Calculated properties

| formula | space group | system | theory | result | observed |
|---|---|---|---|---|---|
| Re3Se4Cl | P-1, no. 2 | freestanding sheet, 1 monolayer | HSE06@PBE | VBM depth below vacuum 6.71 eV | - |
| BN | P-6m2, no. 187 | - | LDA | calculated minimum direct energy gap 4.317 eV | BN (hexagonal layered, P63/mmc): smallest direct gap 6.36 eV (film, 300 K, photocurrent excitation spectroscopy) |
| Cd4ZnHgTe6 | Pm, no. 6 | - | Stillinger-Weber (force field) | atomic volume 32.9 Å^3/atom | - |
| AgCrSeTe | R3m, no. 160 | - | PET-OMat-S (machine-learned potential) | wavenumber of the lowest-lying optical phonon at the Brillouin zone centre (negative if imaginary) 23.21 cm⁻¹ | - |
| TaNb2N3 | P-62m | (10-10) surface, 8.9 Å film | r²SCAN+rVV10 | work function 4.08 eV | - |
| VNbO4 | I41md, no. 109 | - | WC | calculated Eg 0.00 eV | - |
| PdNb2S6 | C2/m, no. 12 | freestanding sheet, 1 monolayer | PBE+D3(BJ) | energy of cleavage 0.52 J m⁻² | - |
| TiNbC | P3m1, no. 156 | (11-20) facet, film thickness 7.6 Å | PBE | DOS within ~0.2 eV of EF 0.819 states/eV per atom | - |
| In2AlGaO6 | Cm, no. 8 | - | PBEsol | atomic volume 11.6 Å^3/atom | - |
| 2H-MoSe2 | - | - | PBE0 | calculated widest gap in the density of states around EF 2.123 eV; calculated HOMO-LUMO energy gap ΔEHL 2.123 eV | band gap 1.1 eV (2H, bulk, indirect) |
| hexagonal close-packed Ir | - | - | PBE | DOS within ~0.2 eV of EF 1.230 states/eV per atom; avg. Fermi velocity vF 5.099 10⁵ m/s | - |
| SnGeS4 | P2/m | - | PBE+D3(BJ) | E_form -0.42 eV atom⁻¹ | - |